Calculated properties

Pt3FePdNi3 (space group P4mm) / hybrid DFT (HSE06) / magnetic moment: 1.0 μ_B/atom
Ag2CeIn Heusler compound / PBEsol+SOC / max. atomic spin moment ms: 0.503 Bohr magnetons / maximum magnitude of the site-projected orbital moment: 0.520 Bohr magnetons; vs measured: ordered moment = 0.95 μB (L21 Heusler, for Ce, 2 K, neutron diffraction)
FeTe3 (space group P21/m, no. 11), on the lattice of TiTe3 / MS1 / calculated band gap Eg: 0.0 eV
RuSiTi (space group Pnma, no. 62), -2% uniaxial strain along [010] / hybrid DFT (HSE06) / calculated band gap Eg: 0.0 eV
C2Cl2FNS (space group P212121, no. 19), +3.6% biaxial strain in the (001) plane / HSE06+D3 / lattice parameter along the a axis: 6.195 Å / b-axis lattice constant: 8.740 Å / lattice constant c: 11.28 Å / mass density: 1.740 g/cm3 / mean NN distance: 1.456 Å / distance from chlorine to the closest atom in its first coordination shell: 1.742 Å; vs measured: C2Cl2FNS (P212121): a = 5.933, b = 8.387, c = 11.57 Å (193 K, diffraction, on the paper's own axes)
Cd5SSeTe3 (space group Cm) / PET-OMat-S (machine-learned potential) / lowest optical phonon frequency at Γ (imaginary shown as negative): 29.69 cm⁻¹
Cl2Zr (space group Fmm2, no. 42) / HSE06+D3 / average volume per atom: 22 A^3/atom; vs measured: Cl2Zr (R3m): volume = 21.33 Å³/atom (diffraction)
HfTi3N2 (space group P4mm), +2.25% uniaxial strain along [001] / DFT (r2SCAN) / average transverse strain: -0.559 %
SnP (space group R-3m) / r2SCAN+rVV10 / average volume per atom: 27 A^3/atom
Mn2Ni4PdPt (space group Pmmm, no. 47), +2.25% biaxial strain in the (001) plane / hybrid DFT (HSE06) / average DOS within approximately ±0.2 eV of the Fermi level: 0.308 states/eV per atom / spin polarization P close to the Fermi level: -14.73 % / max. atomic spin moment ms: 4.249 Bohr magnetons / elastic strain energy: 1.211 meV/atom / ⟨σ∥⟩ (tension positive): 1.209 GPa
Cr3Au (space group Pm-3n), on the lattice of V3Au / PET-OMat-S (machine-learned potential) / longitudinal sound velocity vl (polycrystalline): 4.778 km/s / polycrystalline transverse sound velocity: 2.048 km/s / Debye temperature from elastic wave velocities: 282.8 K
CsPo (space group Pbam) / hybrid DFT (HSE06) / lattice parameter along the a axis: 6.338 Å / b-axis lattice constant: 11.90 Å / lattice constant c: 5.218 Å / mass density: 5.769 g/cm3 / mean NN distance: 3.440 Å / distance from polonium to the closest atom in its first coordination shell: 2.980 Å